Simulation summary

Q: What does DFT-r2SCAN give for Sr2TiGe2O8 (space group P4bm)?
A: The calculated minimum direct band gap is 4.17 eV.

Task: estimate the r2SCAN+U+rVV10 result for calcite-type CrBO3.
Answer: calculated minimum direct band gap 3.06 eV

Q: What does DFT-PBEsol give for Ba4SnS4F4 (space group I-42m)?
A: The calculated minimum direct band gap is 2.61 eV.

Task: estimate the DFT-PBE result for HgPbSiSe4 (space group I-4).
Answer: calculated minimum direct band gap 1.21 eV

Q: What does DFT-HSE06 give for Y2K2As2O (space group I4/mmm)?
A: The calculated minimum direct band gap is 0.60 eV.

Task: estimate the HSE06+D3 result for Sn(NH2)2F2 (space group C2/m).
Answer: calculated minimum direct band gap 4.88 eV, mass density 3.76 g/cm3 and energy relative to the most stable decomposition products -11 meV atom⁻¹

Q: What does DFT-HSE06 give for ZrLi2Cl6 (space group R-3)?
A: The calculated minimum direct band gap is 4.98 eV.

Task: estimate the DFT-HSE06 result for Tl2PdS2 (space group Pbam).
Answer: calculated minimum direct band gap 1.32 eV and calculated band gap in the presence of spin-orbit coupling 0.51 eV

Q: What does DFT-HSE06 give for In2SeS (space group R3m)?
A: The calculated minimum direct band gap is 1.37 eV.

Q: What does DFT-HSE06 give for SrLi2SiS4 (space group I-42m)?
A: The calculated minimum direct band gap is 3.78 eV.
When SrLi2SiS4 (I-42m) is measured, the band gap is 3.94 eV (powder, 295 K, diffuse reflectance).

Q: What does DFT-HSE06 give for Hg2OHCl (space group P21/m)?
A: The calculated minimum direct band gap is 3.72 eV.

Q: What does DFT-HSE06 give for TiInLiS4 (space group Imma)?
A: The calculated minimum direct band gap is 1.51 eV.

Task: estimate the r2SCAN+rVV10 result for Sr2K3As3 (space group I4cm).
Answer: calculated minimum direct band gap 0.71 eV

Task: estimate the DFT-HSE06 result for BaIBr (space group R3m).
Answer: calculated minimum direct band gap 4.33 eV
Experimentally, BaIBr (Pnma) has a band gap of 5.58 eV (measured exciton peak).

Q: What does DFT-HSE06 give for AlZnSbSe (space group R3m)?
A: The calculated minimum direct band gap is 0.96 eV, the mass density is 4.60 g/cm3 and the energy relative to the most stable decomposition products is 26 meV atom⁻¹.

Task: estimate the DFT-HSE06 result for CsScO2 (space group P63/mmc).
Answer: calculated minimum direct band gap 4.42 eV